r2SCAN meta-GGA predicts that Ti3Ga (space group Pm-3m) has a volume of 16.1 Å³ per atom. In the lab, Ti3Ga (P63/mmc) shows a volume of 16.54 Å³/atom (diffraction).
r2SCAN meta-GGA gives the V-Zn-Al compound V3Zn5Al4 (space group I4/mmm, No. 139) a formation energy of -0.21 eV per atom.
r2SCAN+rVV10 gives the cesium potassium chloride CsKCl (space group P4/nmm, No. 129) a density of 2.23 g/cm³, an energy above competing phases of 122 meV/atom, a cohesive energy of 2.44 eV/atom and a states at Fermi level of 0.56 per eV per atom.
r2SCAN+U+rVV10 fit to orders gives rutile-type VF2 a Curie-Weiss temperature by the fit to orders of -21 K. In experiments on VF2 (P42/mnm), the Curie-Weiss temperature is -80 K (tetragonal).